Q: What does GGA-PBEsol give for O6Sr2TiZr (space group I4/m)?
A: The volume per atom is 13 A^3/atom.

Q: What does LDA give for ordered In0.5Sc0.5N (space group P3m1)?
A: The electron effective mass is 0.22 m₀.

Task: estimate the vdW-DF-cx result for Al4SSe2Te (space group P3m1).
Answer: volume per atom 25 A^3/atom

In experiments on NiZr2 (I4/mcm), the formation enthalpy is -93.61 kJ/mol (298 K, direct synthesis calorimetry).
Q: What does LDA give for C16 NiZr2 (space group I4/mcm) (remark: doubtful: it includes the strain energy of another functional's geometry)?
A: The heat of formation is -0.3 eV atom⁻¹.

Q: What does r²SCAN0 give for BaF4Pd (space group I4/mcm)?
A: The computed lowest direct bandgap is 4.713 eV.

Q: What does r²SCAN give for BAlSb2 (space group R3m) (+0.5% biaxial strain in the (0001) plane) (remark: doubtful: the average over energy may be far from the value at the Fermi level itself, and can even change the other way)?
A: The DOS within ~0.2 eV of E_F is 0.017 states/eV per atom.

Task: estimate the GGA-PBE result for CrRe2O9 (space group P4/mmm).
Answer: DOS within ~0.4 eV of E_F 0.234 states/eV per atom

Task: estimate the MACE-MPA-0 (machine-learned potential) result for HfZrTiN3 (space group P-3m1) (P-3m1 order with 33% unlike pairs).
Answer: bulk modulus K 262 GPa

Q: What does LDA+SOC give for HfTa (space group Cmmm)?
A: The DOS at the Fermi level is 1.664 states/eV per atom and the average v_F is 4.163 10⁵ m/s.

Task: estimate the PET-OMAD-S (machine-learned potential) result for Al3CuS3Te2 (space group P-62m).
Answer: volume per atom 27 A^3/atom

Task: estimate the GGA-PBE result for HfSi (space group Pm-3m).
Answer: DOS at the Fermi level 1.251 states/eV per atom

Task: estimate the GFN1-xTB (tight binding) result for Ge3Si2Sn (space group C222) ((001) plane strained biaxially by -1%).
Answer: strain energy 1.533 meV per atom and mean in-plane normal stress in the tension-positive convention -1.003 GPa